First-principles data

WMoCo<sub>6</sub> (P-6m2)
functional: DFT (PBE)
cell volume per atom: 12 Å³/atom

MoP (P-6m2)
functional: PET-OMat-S (machine-learned potential)
cell volume per atom: 14 Å³/atom
experiment: volume 14.35 Å³/atom (diffraction)

rock-salt tin monophosphide (Fm-3m), under uniaxial strain of -3% in the [001] direction
functional: DFT (PBEsol)
cell volume per atom: 21 Å³/atom

PtPdSi<sub>2</sub> (P2<sub>1</sub>/m)
functional: DFT-LDA
cell volume per atom: 15 Å³/atom

Pt<sub>7</sub>NiGe<sub>3</sub>Si<sub>5</sub> (Pm), biaxially strained by -2.4% in the (001) plane
functional: MACE-MPA-0 (machine-learned potential)
cell volume per atom: 15 Å³/atom

WSnO<sub>4</sub> (Pnna), biaxially strained by +2.4% in the (010) plane
functional: DFT (r2SCAN)
cell volume per atom: 14 Å³/atom
experiment: unstrained WSnO4 (Pnna): volume 13.65 Å³/atom (diffraction)

mercuric telluride (HgTe) (F-43m)
functional: Stillinger-Weber (force field)
cell volume per atom: 34 Å³/atom
experiment: volume 33.50 Å³/atom (diffraction)

Ge<sub>2</sub>BiSb<sub>3</sub>Te<sub>8</sub> (R3m), biaxially strained by +0.5% in the (0001) plane
functional: DFT (PBE)
cell volume per atom: 31 Å³/atom

Mo<sub>4</sub>SSe<sub>7</sub> (Cm), at 2 gigapascals
functional: PET-OMAD-S+D3(BJ) (machine-learned potential)
cell volume per atom: 18 Å³/atom

PdIr3GeSi (Pmma), at 3 GPa
functional: PET-OMAD-S (machine-learned potential)
cell volume per atom: 14 Å³/atom

In<sub>6</sub>PAs<sub>3</sub>Sb<sub>2</sub> (P3m1), biaxially strained by -1.2% in the (0001) plane
functional: DFT (r2SCAN)
cell volume per atom: 24 Å³/atom

Nb<sub>3</sub>WC<sub>2</sub> (Cm), under uniaxial strain of +0.5% in the [001] direction
functional: DFT (r2SCAN)
cell volume per atom: 14 Å³/atom

SnMoTe<sub>4</sub> (P3m1)
functional: vdW-DF-C09
cell volume per atom: 28 Å³/atom

Ag<sub>6</sub>ZnSi (Pmm2)
functional: DFT (PBE)
cell volume per atom: 17 Å³/atom

AlCu (Pm-3m), started as P4/mmm
functional: SevenNet-0 (machine-learned potential)
cell volume per atom: 13 Å³/atom
experiment: AlCu (C2/m): volume 14.03 Å³/atom (diffraction)

GeSi3 (P-4m2), +3% biaxial strain in the (100) plane
functional: DFT (PBEsol)
cell volume per atom: 22 Å³/atom